crystal	space group	case	theory	result	measured
InAl4P5	Cm	Se substituting for P (site 2 of 5), 6.67% Se	r²SCAN	lattice constant a 13.06 Å; lattice constant b 3.941 Å; lattice constant c 9.630 Å; mean distance from the doped site to its 4 nearest neighbours 2.542 Å; change in volume per atom 0.447 %	-
Na₅Cl₄Br	C2/m, monoclinic	(110) surface, 11.4 Å film	GGA-PBEsol	electron affinity 2.0 eV	-
rhombohedral BiFeO₃	-	Bi-site Ta (TaBi), 1 in 8	r²SCAN	calculated widest gap near the Fermi level 1.520 eV; calculated gap between filled and empty levels 0.000 eV	-
Sc₂PdCu	P4/mmm, tetragonal	(110) surface, 6.9 Å film	GGA-PBEsol	surface energy 1.4 J/m²	-
La2Pt2Mg	P4/mbm	-	HSE	density of states within about 0.4 eV of the Fermi level 0.616 states/eV per atom	-
TiS₃	P2₁/m, monoclinic	Ti-site Au (AuTi), 1 in 8	r²SCAN	calculated widest gap near the Fermi level 0.422 eV; calculated gap between filled and empty levels 0.111 eV	undoped TiS3 (P21/m): band gap = 0.9 eV (77 K, photocurrent spectroscopy)
Ti2TaMo2	R-3m	(0001) surface, 4.6 Å film	HSE	calculated band gap 0.0 eV	-
InAlS₂	C2/m, monoclinic	(110) surface, 15.2 Å film	GGA-PBEsol	mean distance to the nearest neighbour 2.345 Å; distance between the film's outermost nuclei 14.13 Å; shortest distance between two atoms 2.143 Å	-